α-magnesium dihydride in P4₂/mnm, No. 136
functional: PBE0
calculated smallest direct gap: 6.529 eV

LuBSe3 in R-3c
functional: HSE06@PBE
calculated smallest direct gap: 2.863 eV

rutile tin(IV) oxide, ε_[001] = -0.5%, uniaxial
functional: HSE06@PBE
calculated smallest direct gap: 2.759 eV
lab value: unstrained SnO2 (P42/mnm): band gap 3.62 eV (300 K)

Al₂PSb in P-4m2, No. 115, ε_[110] = +1.2%, uniaxial
functional: PBE0
calculated smallest direct gap: 1.860 eV

zinc-blende ZnSe in F-43m, No. 216
functional: MS2
calculated smallest direct gap: 1.683 eV
lab value: band gap 2.58 eV (298 K)

RbYS₂ in R-3m, No. 166
functional: HSE
calculated smallest direct gap: 3.993 eV

caesium hexachlorogermanate in Fm-3m, No. 225
functional: HSE
calculated smallest direct gap: 3.574 eV

Ca₃BN₃ in P4/mmm, No. 123, (001) plane strained biaxially by -2.4%
functional: HSE06@PBE
calculated smallest direct gap: 1.625 eV

zinc-blende cadmium monosulfide in F-43m, No. 216, pressure: 8 GPa
functional: GW (G₀W₀@PBE)
calculated smallest direct gap: 2.204 eV
lab value: CdS (sphalerite, F-43m) at ambient pressure: band gap 2.42 eV (298 K)

magnesium telluride in Fm-3m, No. 225
functional: GW (G₀W₀@PBE)
calculated smallest direct gap: 3.179 eV
lab value: MgTe (zincblende, F-43m): band gap 3.4 eV (direct, low temperature)

GaBP₂ in P3m1, No. 156
functional: WC
calculated smallest direct gap: 0.999 eV

c-boron nitride, (111) plane strained biaxially by +2%
functional: HSE06@PBE
calculated smallest direct gap: 10.19 eV
lab value: BN (hexagonal (layered), P63/mmc): smallest direct gap 6.42 eV (film, 300 K, photocurrent excitation spectroscopy)